First-principles data

PET-OMat-S (machine-learned potential) predicts that hexagonal TiPt2CoGe2 [P-6m2] (at 9 GPa) has a volume of 14 Å³/atom. r2SCAN-L predicts that tetragonal SiGe [P-4m2] (+0.5% biaxial strain in the (100) plane) has a volume of 22 Å³/atom. GGA-PBEsol gives rhombohedral VMnCo4Ga2 [R3m] (R3m order with 75% unlike pairs) a volume of 11 Å³/atom. r2SCAN+D3(BJ) predicts that pyrite-type MgSe2 [Pa-3] has a volume of 22 Å³/atom. OFR2 predicts that rhombohedral InGaPSb [R3m] has a volume of 27 Å³/atom. r²SCAN predicts that tetragonal Bi2O2Se [I4/mmm] (-0.8% uniaxial strain along [100]) has a volume of 19 Å³/atom. In the lab, unstrained Bi2O2Se (I4/mmm) shows a volume of 18.49 Å³/atom (diffraction). r²SCAN predicts that monoclinic Cd4ZnSTeSe3 [C2] (+1.6% uniaxial strain along [010]) has a volume of 28 Å³/atom. AM05 gives monoclinic VHg [P21/m] a volume of 17 Å³/atom.